Calculated properties

Q: What does r2SCAN give for Ti4Pt4PbSi3 (titanium platinum lead silicide) in I-42m (in the Ti4Pt4GeSi3 lattice)?
A: The calculated VBM–CBM gap is 1.09 eV.

Task: estimate the HSE12s result for Y4NS3 in I4/mmm.
Answer: mean density of states in a window of roughly ±0.2 eV centred on E_F 0.318 states/eV per atom

Q: What does LDA give for TiAs in P-6m2 (-1% biaxial strain in the (0001) plane)?
A: The volume per atom is 16.4 Å³/atom.

Task: estimate the LDA result for ZrTe2 (zirconium telluride) in R-3m.
Answer: mean density of states in a window of roughly ±0.2 eV centred on E_F 0.300 states/eV per atom and average electron speed at the Fermi level 4.670 10⁵ m/s

Q: What does PBEsol give for intermetallic MgTiAuZn in F-43m?
A: The B_0 is 113 GPa.

Task: estimate the PET-OMat-S (machine-learned potential) result for NbIr2Cu in P4/mmm.
Answer: minimum optical phonon frequency ω_min at the Γ point (imaginary modes negative) 93.41 cm^-1

Q: What does r2SCAN give for ZrSnPtS6 (zirconium tin platinum sulfide) in Cm (remark: doubtful: it includes the strain energy of another functional's geometry)?
A: The ΔH_f is -0.90 eV/atom.

Task: estimate the r2SCAN+SOC result for InGaAl3As5 (indium gallium aluminum arsenide) in Imm2.
Answer: ΔH_f -0.54 eV/atom

Q: What does rev-vdW-DF2 give for 4H-SnS2 (under +2.25% shear between [1-100] and [0001])?
A: The elastic strain energy is 0.368 meV/atom and the stress in shear is 0.226 GPa.

Task: estimate the HSE06+D3(BJ) result for TiPt2Se4Te2 in P-3m1 (-2% uniaxial strain along [11-20]).
Answer: mean density of states in a window of roughly ±0.2 eV centred on E_F 0.164 states/eV per atom, spin polarization P close to the Fermi level 55.26 %, maximum local spin moment 0.291 μ_B, elastic strain energy 1.938 meV/atom and uniaxial stress (+ tensile, − compressive) -2.300 GPa

Task: estimate the GFN1-xTB (tight binding) result for Al4P2AsSb in P3m1 (remark: without LO-TO splitting).
Answer: ω_max(Γ) 452 cm^-1

Task: estimate the HSE06 result for YTaB4 (yttrium tantalum boride) in P6/mmm (in the YVB4 lattice).
Answer: mean density of states in a window of roughly ±0.2 eV centred on E_F 0.116 states/eV per atom

Task: estimate the r2SCAN result for Mg2BeHg3Te6 in P3m1 (on the lattice of Mg2BeCd3Te6).
Answer: average nearest-neighbor distance ⟨d_NN⟩ 2.727 angstrom and mean bond length between the Hg site and its 4 nearest neighbours 2.814 angstrom

Task: estimate the LDA result for Al4P3As in I-42m (+2.4% strain applied along the [001] axis).
Answer: volume per atom 20.8 Å³/atom

Task: estimate the MACE-MPA-0 (machine-learned potential) result for MgLu2HfO6 in R3.
Answer: elastic stiffness coefficient c44 76.07 GPa, isotropic Poisson ratio (VRH) 0.279, polycrystalline longitudinal sound velocity 5.321 km/s, transverse sound velocity v_t of the polycrystalline aggregate 2.948 km/s and Debye temperature from elastic constants 419.8 K

Q: What does HSE06 give for tetragonal Cu3AsS4 (remark: doubtful)?
A: The calculated minimum direct band gap is 0.863 eV.
In the lab, Cu3AsS4 (I-42m) shows a band gap of 1.2 eV.

Q: What does LDA give for Li3Ti3Ir3Sn2Si in Imm2 (remark: doubtful)?
A: The m_e* is 0.86 m0.

Q: What does SOGGA11 give for Nb2O5 in C2/m (remark: doubtful: it relaxed to a cell whose proportions differ from the given one's by over 8%)?
A: The static dielectric constant κ is 49.6.
Experimentally, Nb2O5 (amorphous) has a static permittivity of 41.4 (ac value).

Q: What does WC give for Y2SSeH2 in P-3m1?
A: The hole effective mass m_h* harmonically averaged over directions is 0.224 m0.

Task: estimate the PET-OMat-S (machine-learned potential) result for TiCo5 in Cmmm.
Answer: minimum optical phonon frequency ω_min at the Γ point (imaginary modes negative) 146.9 cm^-1

Task: estimate the r2SCAN result for intermetallic TiNb2Ga in P4/mmm.
Answer: mean density of states in a window of roughly ±0.2 eV centred on E_F 0.940 states/eV per atom, Drude ħω_p (rms average over x, y and z) 4.694 eV, free-carrier plasma energy in the ab plane 5.141 eV, c-axis unscreened plasma energy 3.642 eV, direction-averaged ρλ 9.181 10⁻¹⁶ Ω m² and ρλ figure of merit for basal-plane transport 7.864 10⁻¹⁶ Ω m²

Q: What does BLYP give for intermetallic MoNi2Ga in P4/mmm?
A: The volume per atom is 13.3 Å³/atom.

Q: What does HSE06 give for SrGeNb2O8 in C2/m?
A: The calculated VBM–CBM gap is 5.61 eV.

Task: estimate the r2SCAN result for Cu2In in Cmcm (+1.5% biaxial strain in the (001) plane, other dimensions held).
Answer: minimum optical phonon frequency ω_min at the Γ point (imaginary modes negative) 66.15 cm^-1